Calculated properties

- Ga2Al3P3As2 in Imm2, neutral Ga-on-Al antisite (site 2 of 2), 30-atom cell, from the pure elements: MS2 (remark: doubtful: it includes the strain energy of another functional's geometry) formation enthalpy 0.62 eV
- VCoSi in F-43m, No. 216, zinc atom occupying a silicon lattice site, 1 of 8 replaced: PET-OMat-S (machine-learned potential) substitution energy E_sub 2.36 eV
- SrSi2 in R-3m, (11-20) surface, 3.9 Å film: DFT (PBEsol) WF 2.56 eV
- Zn5SSe4 in I-4m2: DFT (PBEsol) hole eff. mass (directional harmonic avg.) 0.245 m₀
- ordered Mg0.5Zn0.5O in P-4m2, No. 115: MACE-MPA-0 (machine-learned potential) incompressibility 120 GPa
- NiWO4(001) surface in P2/c, No. 13, 7.4 Å slab: DFT (PBE) VBM depth below vacuum 6.59 eV
- LuGa3, (111)-oriented film, ca. 10 Å thick, outermost gallium exchanged for aluminum: PBE+D3(BJ) (remark: doubtful) density of states within about 0.2 eV of the Fermi energy 0.427 states/eV per atom
- Ru2P in Fm-3m, No. 225: DFT (PBEsol) density of states within about 0.2 eV of the Fermi energy 1.236 states/eV per atom, mean magnitude of the group velocity on the Fermi surface 4.994 10⁵ m/s
- NiAl(10-10) surface in R-3m, No. 166, 4.7 Å slab: DFT (PBEsol) WF 4.41 eV [expt.: NiAl (CsCl structure (B2), Pm-3m): work function = 4.81 eV ((110) face, photoemission low-energy cutoff)]
- tetragonal PbTiO3 in P4mm, P substituting for O (next to 2 Ti), under +2% of biaxial strain in the (001) plane, 4.17% P: DFT (PBEsol) a-axis lattice constant 3.952 Å, cell length c 4.215 Å, doped-site bond distance d_avg, averaged over the 2 nearest neighbours 2.323 Å, atomic volume change ΔΩ/Ω0 4.558 %
- YZnAsO(100) surface in P4/nmm, No. 129, 4.0 Å slab: DFT (PBE) VBM depth below vacuum 4.21 eV
- HfTaO4(11-20) surface in R-3m, No. 166, 5.3 Å slab: DFT (PBE) density of states within about 0.2 eV of the Fermi energy 0.227 states/eV per atom
- ordered Ga1.5Al0.5S3 in Cm, No. 8, neutral sulfur vacancy defect (site 3 of 6), 30 atoms per supercell: DFT (PBE) average displacement of first-nearest-neighbor atoms away from the defect site -0.003 Å, maximum displacement of a host atom from its unrelaxed position 0.834 Å
- SrMg2FeH8 in P-3m1, No. 164, neutral iron-on-magnesium antisite, 36 atoms per supercell: DFT (PBE) total spin magnetic moment of the cell 4 μ_B
- AuCuSn2, (10-10)-oriented film, ca. 7 Å thick, outermost tin exchanged for antimony: r2SCAN meta-GGA WF 5.04 eV
- C11b Cr2Al: DFT (PBE) density of states within about 0.4 eV of the Fermi energy 0.756 states/eV per atom